Computed values

With PET-OMat-S (machine-learned potential), we obtain for AuPTe [Cm] (-2.4% uniaxial strain along [010]) (remark: doubtful: it relaxed to a cell whose proportions differ from the given one's by over 8%) a cell volume per atom of 24.5 A^3/atom.
Calculations on Mo2IrO6 [P-3m1] (at 2.5 GPa) with DFT-PBEsol (remark: not the ground state) yield a cell volume per atom of 9.7 A^3/atom.
With DFT-r2SCAN, we obtain for MgZrPd2 [Cmmm] a cell volume per atom of 17.3 A^3/atom.
Calculations on SnIn4Te7 [P-3m1] with r2SCAN+rVV10 (remark: doubtful: two programs disagree under rev-vdW-DF2) yield a cell volume per atom of 31.5 A^3/atom.
Calculations on ScCoZn [Imma] (+1% biaxial strain in the (100) plane) with DFT-r2SCAN yield a cell volume per atom of 14.8 A^3/atom.
With SevenNet-l3i5 (machine-learned potential), we obtain for Ta2Ni3 [P4/nmm] (+1% biaxial strain in the (001) plane) a cell volume per atom of 13.7 A^3/atom.
With AM05, we obtain for NbMo5 [Cmmm] a cell volume per atom of 15.6 A^3/atom.
Calculations on In6P4AsSb [P3m1] (at 3 GPa) with DFT-PBEsol yield a cell volume per atom of 25.9 A^3/atom.
Calculations on CeCu2Si2 [I4/mmm] with MACE-MPA-0 (machine-learned potential) yield a cell volume per atom of 16.5 A^3/atom. When CeCu2Si2 (I4/mmm) is measured, the volume is 16.59 Å³/atom (198 K, diffraction).
Calculations on Sc2O3 [P63/mmc] with LDA+U yield a cell volume per atom of 11.8 A^3/atom. Measurements on Sc2O3 (Ia-3) find a volume of 11.92 Å³/atom (diffraction).
With rev-vdW-DF2, we obtain for MgGeO3 [P2_1/m] (+3% uniaxial strain along [010]) a cell volume per atom of 12.5 A^3/atom. As measured, unstrained MgGeO3 (C2/c) has a volume of 10.88 Å³/atom (293 K, diffraction).
Calculations on Sc6Ru3Au2 [Immm] with DFT-PBEsol yield a cell volume per atom of 18.0 A^3/atom.
Calculations on Hf2V3Fe [R-3m] with WC yield a cell volume per atom of 15.1 A^3/atom.
Calculations on AgGa2PSe2 [I-4m2] with DFT (LDA) yield a cell volume per atom of 22.4 A^3/atom.
Calculations on GaAlPAs [Pmm2] with DFT-r2SCAN yield a cell volume per atom of 21.6 A^3/atom.
Calculations on Cu3TeF8 [C222] with SevenNet-0 (machine-learned potential) (remark: doubtful: it relaxed to a cell whose proportions differ from the given one's by over 8%) yield a cell volume per atom of 16.0 A^3/atom.
Calculations on 1T-TiTe2 (-1% biaxial strain in the (11-20) plane) with rVV10 yield a cell volume per atom of 27.7 A^3/atom. As measured, unstrained TiTe2 (P-3m1) has a volume of 26.76 Å³/atom (diffraction).
With PET-OMat-S (machine-learned potential), we obtain for Ti4RuCo4Ni [P4/mmm] (+0.75% biaxial strain in the (001) plane) a cell volume per atom of 13.1 A^3/atom.
With DFT-PBEsol, we obtain for wurtzite GaAs [P63mc] a cell volume per atom of 23.0 A^3/atom. Experimentally, GaAs (F-43m) has a volume of 22.59 Å³/atom (diffraction).
With DFT-PBEsol, we obtain for In2Ga2P3Sb [Cm] (+3% biaxial strain in the (010) plane) a cell volume per atom of 25.7 A^3/atom.
With MACE-MPA-0 (machine-learned potential), we obtain for Hf2Ag2ZnF14 [C2/m] (at 7.5 GPa) a cell volume per atom of 13.0 A^3/atom.
With SCAN+rVV10, we obtain for MgHg2ZnSe4 [R3m] a cell volume per atom of 26.4 A^3/atom.
Calculations on cubic InN (at 15 GPa) with optB86b-vdW yield a cell volume per atom of 14.4 A^3/atom. Measurements on InN (P63mc) at ambient pressure find a volume of 15.39 Å³/atom (diffraction).
Calculations on Cu2BiScSe4 [Pmm2] with DFT-r2SCAN yield a cell volume per atom of 26.0 A^3/atom.